{"formula": "Hf₄RhRu", "sg": "P4/mmm, #123", "xc": "DFT-r2SCAN", "remark": "doubtful", "V/N [Å³ per atom]": 18}
{"formula": "PbSiP2", "sg": "P3m1", "case": "-1.5% biaxial strain in the (0001) plane", "xc": "rev-vdW-DF2", "V/N [Å³ per atom]": 26}
{"formula": "Ba₂Rh₂Zn", "sg": "R-3m, #166", "case": "biaxially strained by +1.6% in the (10-10) plane", "xc": "PET-OMat-S (machine-learned potential)", "V/N [Å³ per atom]": 36}
{"formula": "L11 PtCu", "sg": "R-3m", "case": "+1.6% biaxial strain in the (10-10) plane", "xc": "DFT (LDA)", "V/N [Å³ per atom]": 13}
{"formula": "Cs2HfBr5I", "sg": "I4mm", "case": "+1% biaxial strain in the (110) plane", "xc": "DFT-r2SCAN", "V/N [Å³ per atom]": 39}
{"formula": "delafossite AgLuO₂", "xc": "TM", "V/N [Å³ per atom]": 16}
{"formula": "La₂LiO₆Ru", "sg": "P2₁/c, #14", "case": "uniaxially strained by +1% along [100]", "xc": "PET-OMat-S+D3(BJ) (machine-learned potential)", "V/N [Å³ per atom]": 12, "measured": "unstrained La2LiO6Ru (P21/c): volume = 12.20 Å³/atom (diffraction)"}
{"formula": "Fe₆GeO₈", "sg": "Fm-3m, #225", "case": "6 GPa", "xc": "MACE-MPA-0 (machine-learned potential)", "V/N [Å³ per atom]": 13}
{"formula": "CdHg3S4", "sg": "R3m", "case": "+0.8% uniaxial strain along [1-100]", "xc": "PBEsol+D3(BJ)", "V/N [Å³ per atom]": 25}
{"formula": "Ge₄MoTaV₄Zr₂", "sg": "I4mm, #107", "xc": "PET-OMAD-S (machine-learned potential)", "V/N [Å³ per atom]": 15}
{"formula": "As₂In₃Sb", "sg": "P-3m1, #164", "case": "uniaxially strained by +1.2% along [0001]", "xc": "PET-OMat-S (machine-learned potential)", "V/N [Å³ per atom]": 26}
{"formula": "H₈Si", "sg": "I-4m2, #119", "xc": "r2SCAN+D3(BJ)", "V/N [Å³ per atom]": 11}
{"formula": "L10-ordered FePt", "xc": "MEAM (force field)", "remark": "not the ground state", "V/N [Å³ per atom]": 13, "measured": "volume = 13.80 Å³/atom (diffraction)"}
{"formula": "Br₃ClI₂Ti₂", "sg": "Pm, #6", "xc": "HSE06+D3", "V/N [Å³ per atom]": 32}
{"formula": "Pt₃Rb₂S₄", "sg": "Fmmm, #69", "xc": "DFT-PBEsol", "V/N [Å³ per atom]": 25, "measured": "volume = 25.59 Å³/atom (diffraction)"}
{"formula": "AsNSc₂", "sg": "R-3m, #166", "xc": "MACE-MPA-0 (machine-learned potential)", "V/N [Å³ per atom]": 16}